According to optPBE-vdW, AlCa2Rh3Si4 (#115) has a density of states within about 0.4 eV of the Fermi level of 0.508 states/eV per atom.
At the DFT (r2SCAN) level, the (110) surface of indium monophosphide (14.5 Å film) shows an electron affinity of 4.0 eV. When it is measured, the electron affinity is 4.4 eV ((110) face, derived from the photoelectric threshold).